First-principles data

Formula	Symmetry	Case	experiment	Theory	Remark	Result
Co	Fm-3m	-	a = 3.545 Å (α, fcc, above 422 C), density = 8.7 g/cm³ (α, fcc, high-temperature phase)	DFT-PBE	-	lattice constant a 3.514 Å; density 9.020 g/cm³; mean distance to the nearest neighbour 2.485 Å; mean distance from Co to its 12 nearest neighbours 2.485 Å
hexagonal diamond Si	P6$_{3}$/mmc	substitutional In (InSi), 1 out of 36	-	DFT (r2SCAN)	-	lattice constant a 3.841 Å; lattice constant c 6.392 Å; mean distance from the doped site to its 4 nearest neighbours 2.534 Å; change in volume per atom 1.523 %
Al$_{2}$Ni	Immm	(001) face, 4.0 Å thin film	-	DFT (r2SCAN)	doubtful: it includes the strain energy of another functional's geometry	surface energy 1.7 J/m2
Bi$_{3}$SSbSeTe$_{4}$	-	neutral Sb-on-Bi antisite defect (SbBi) (next to 1 Se and 5 Te) in a sheet, supercell of 20 atoms	-	DFT-PBE	doubtful	electron affinity 4.4 eV
Pb3C2Ge	P3m1	-	-	DFT-PBE	-	density of states within about 0.4 eV of the Fermi level 0.251 states/eV per atom
Cl$_{2}$NbS$_{2}$	C2/m	nanosheet, layer count 2	-	optB88-vdW	-	cleavage energy 0.4 J/m2
scheelite-type O$_{4}$PbW	I4$_{1}$/a	-	optical gap = 4.3 eV (exciton peak from polarized reflectivity)	DFT-PBE	-	calculated band gap 3.0 eV
Mg$_{4}$OSb$_{2}$	I4/mmm	(001) face, 21.6 Å thin film	-	DFT (r2SCAN)	doubtful: it includes the strain energy of another functional's geometry	surface energy 0.5 J/m2
AgCuNi$_{4}$Sn$_{2}$	R-3m	neutral Ni-on-Cu antisite defect (NiCu), supercell of 32 atoms	-	DFT-PBEsol	-	density of states within about 0.4 eV of the Fermi level 0.559 states/eV per atom
Ag4Bi4Se7S	R3m	neutral Ag vacancy (next to 1 S and 5 Se), 32-atom cell, from the pure elements	-	PBEsol+D3	doubtful: it includes the strain energy of another functional's geometry	defect formation energy 0.3 eV
LaYO3	P2/m	neutral La vacancy, 30-atom cell	-	DFT-PBEsol	-	net spin moment of the cell 1 μB; largest spin moment on one atom 0.175 μB
As$_{2}$Ga$_{3}$Sb	P3m1	(11-20) face, 10.4 Å thin film	-	HSEsol	-	calculated band gap 1.2 eV
MnP-type FeP	Pnma	neutral Fe vacancy, 32-atom cell, Fe-rich	-	DFT-PBEsol	-	defect formation energy 1.9 eV
AlInO$_{3}$	Cm	-	-	DFT-PBEsol	-	mean electron mass 0.26 m_e
IrPd$_{2}$NiGe$_{2}$	P4/nmm	(100) slab, 3.7 Å film	-	DFT (r2SCAN)	-	density of states within about 0.2 eV of the Fermi level 0.669 states/eV per atom
C40 NbSi$_{2}$	P6$_{4}$22	(0001) face, 17.5 Å thin film	-	DFT (r2SCAN)	doubtful: it includes the strain energy of another functional's geometry	surface energy 2.4 J/m2
CrB-type CaSi	Cmcm	Ga dopant on a Si site (GaSi), with 12.5% gallium	-	DFT-PBEsol	-	density of states within about 0.4 eV of the Fermi level 0.405 states/eV per atom
ordered LiCl$_{0.5}$Br$_{0.5}$	P4/mmm	-	-	DFT-PBE	-	lattice constant a 3.781 Å; lattice constant c 5.327 Å
ordered Ge$_{1.5}$Si$_{1.5}$N$_{4}$	R3	neutral Si monovacancy (VSi), 28-atom supercell, elemental reference states	-	PET-OMat-S+D3(BJ) (machine-learned potential)	-	defect formation energy 10.1 eV
Ru2CuAl6	C2/m	-	-	PET-MAD-S 1.6 (machine-learned potential)	-	bulk modulus 142 GPa
Al$_{3}$AsPSb	P3m1	Sn dopant on a P site (SnP), 1 out of 4	-	DFT-PBEsol	-	substitution energy 2.0 eV
NbO$_{4}$W	Cmmm	(010) face, 14.1 Å thin film	-	DFT (r2SCAN)	-	density of states within about 0.2 eV of the Fermi level 0.434 states/eV per atom
AlPO4	P21	(001) surface, 9.0 Å film	-	DFT (r2SCAN)	-	electron affinity 3.9 eV
Si$_{2}$Sn	I-4m2	(100) face, H-capped slab of thickness 8.3 Å	-	DFT (LDA)	-	calculated band gap 0.8 eV